Crystal	Space group	lab value	Functional	vL (polycrystal) [km/s]	S-wave velocity of the polycrystalline material [km/s]	Elastic-constant Debye temperature TD [K]
L12 ScAl₃	Pm3̄m, #221	-	PET-OMat-S (machine-learned potential)	7.367	4.472	568.9
cubic perovskite CaNbO₃	-	-	MACE-MPA-0 (machine-learned potential)	7.823	3.800	538.3
wurtzite SiGe	P63mc	-	PBE	6.245	3.811	446.5
palladium telluride (PdTe₂)	Pa3̄, #205	PdTe2 (CdI2-type 1T, P-3m1): Debye temperature 207 K (single crystal, calorimetric, specific heat)	MACE-MPA-0 (machine-learned potential)	3.307	1.685	192.1
intermetallic Li₃Ag	I4/mmm, #139	-	PBEsol	3.578	1.775	234.8
SnGe2N4	Imma	-	PBEsol	7.534	4.485	663.8
scandium zinc boride (ScZn₃B)	Pm3̄m, #221	-	PET-MAD-S 1.6 (machine-learned potential)	4.184	1.118	155.7
Hf₄C₃N	Pm3̄m, #221	-	PET-OMAD-S (machine-learned potential)	5.966	3.610	518.8